DFT results

Compound & Symmetry & Case & Functional & Remark & Result & measured \\
\hline
GaLiSSe & I212121 & - & rev-vdW-DF2 & without LO-TO splitting & maximum zone-center phonon frequency (no LO-TO splitting) 376 cm-1 & - \\
ordered In0.2Al0.8Sb0.2As0.8 & R3m & -1% isotropic strain within the (11-20) plane & HSEsol+SOC & - & theoretical electronic band gap 1.08 eV & - \\
Co3Pt2 & R-3m & - & HISS & - & density of states N(E) averaged over approximately E_F ± 0.2 eV 0.261 states/eV per atom; spin polarization around the Fermi energy -15.68 %; largest single-site spin moment (m_max) 2.437 μ_B & - \\
layered lithium niobite & - & -1% isotropic strain within the (10-10) plane & HISS & - & volume per atom 9.2 A^3/atom & unstrained LiNbO2 (P63/mmc): volume 9.66 Å³/atom (diffraction) \\
ordered Hf0.75Ti0.25C & P4/mmm & - & DFT-HSE06 & - & ΔH_f -1.00 eV per atom & - \\
O2PSY & P3m1 & - & MACE-MPA-0+D3(BJ) (machine-learned potential) & doubtful: it relaxed to a cell whose proportions differ from the given one's by over 8% & lowest optical phonon frequency at Γ (imaginary shown as negative) -318.7 cm-1 & - \\
AlReSn & I4mm & - & DFT-r2SCAN & - & ΔH_f -0.03 eV per atom & - \\
lithium hydrosulfide & Ama2 & - & r2SCAN+D4 & - & total (electronic + ionic) dielectric constant 4.9 & - \\
Fe3GaNi4 & P4/mmm & - & DFT-r2SCAN & without LO-TO splitting & maximum zone-center phonon frequency (no LO-TO splitting) 296 cm-1 & - \\
Ge6PbSi & I-4 & - & GFN1-xTB (tight binding) & - & lowest optical phonon frequency at Γ (imaginary shown as negative) 49.30 cm-1 & - \\
SiTi3Zn2 & P4/mmm & - & DFT-r2SCAN & - & theoretical density 5.646 g cm⁻³; ⟨d_NN⟩ 2.707 Å; unit-cell parameter a 2.746 Å; unit cell dimension c 11.79 Å; avg. NN distance at the Si site (12 neighbors) 2.694 Å & - \\
CoCuNi2 & P2/m & - & MACE-MPA-0 (machine-learned potential) & - & G_VRH 87.51 GPa; VRH Young's modulus 227.1 GPa; highest Γ-point phonon frequency of the simulation cell 273.1 cm-1; mixing energy relative to CoNi3 and CoCu3 in the R-3m structure 25.14 meV/atom; polycrystalline Poisson's ratio ν (Hill average) 0.297; isotropic aggregate V_P 5.827 km s⁻¹ & - \\
BaMgPd2Zn2 & P-3m1 & +0.5% isotropic strain within the (11-20) plane & PET-OMat-S (machine-learned potential) & without LO-TO splitting & maximum zone-center phonon frequency (no LO-TO splitting) 225 cm-1 & - \\
Pt5IrSi3 & Amm2 & - & MS-B86bl & doubtful: it includes the strain energy of another functional's geometry & ΔH_f -0.57 eV per atom & - \\
C4V3Zr & Pm-3m & - & PBEsol+DMFT & - & largest long-lived d-shell local moment in the paramagnetic state 0.172 μ_B; largest instantaneous d-shell magnetic moment 1.739 μ_B; quasiparticle mass renormalization 1.188 & - \\
ordered Sc2Se1.5S0.5Te & C2 & ε_biax = +2% in the (010) plane, all other strains zero & DFT-PBEsol & doubtful & average ε_∞ 11.31; polarization-averaged long-wavelength refractive index 3.363 & - \\